First-principles data

In experiments on AsSBr (phase not stated), the band gap is 2.5 eV (thermal gap from conductivity, conductivity versus temperature). With TPSS, we obtain for AsSBr [P21/m] a theoretical VBM–CBM gap of 1.40 eV.

Calculations on the (100) surface of La3Mn2N5 [Immm] (7.2 Å film) with HISS (remark: not the ground state) yield a theoretical VBM–CBM gap of 0.00 eV.

With DFT-HSE06, we obtain for Sc2Hf3N4 [P-3m1] a theoretical VBM–CBM gap of 0.00 eV.

In the lab, Mg3N2 (anti-bixbyite, Ia-3) shows a band gap of 2.8 eV. With DFT-HSE06, we obtain for Mg3N2 (magnesium nitride) [P63/mmc] a theoretical VBM–CBM gap of 2.53 eV.

Calculations on Sb2STe2 [Pm] with HSE06+D3 yield a theoretical VBM–CBM gap of 0.50 eV.

Calculations on the (11-20) ZrCuAl surface [P-6m2] (8.4 Å thick film) with DFT-HSE06 yield a theoretical VBM–CBM gap of 0.00 eV.

When bulk Ca3N2 (α, anti-bixbyite, Ia-3) is measured, the band gap is 1.55 eV. Calculations on a (11-20) slab of Ca3N2 (calcium nitride) [P-3m1] (5.8 Å thick film) with HSEsol yield a theoretical VBM–CBM gap of 1.28 eV.

Calculations on PtAgHg3Cu3 [Pmmm] with DFT-HSE06 yield a theoretical VBM–CBM gap of 0.00 eV.

With rVV10, we obtain for Y4SnSbSeS [P2/m] a theoretical VBM–CBM gap of 0.00 eV.

When Bi2Se2Te (alloy, R-3m) is measured, the band gap is 0.25 eV (ARPES at 10-80 K). Calculations on Bi2Se2Te [Immm] with r²SCAN+D3(BJ) yield a theoretical VBM–CBM gap of 0.50 eV.

Calculations on a (001) film of Sc2NiAl4Si2 (about 9 Å thick (on the ordered crystal's own axes)) with DFT (LDA) yield a theoretical VBM–CBM gap of 0.00 eV.

With DFT-r2SCAN, we obtain for Ti2Ta4Nb [P-1] a theoretical VBM–CBM gap of 0.00 eV.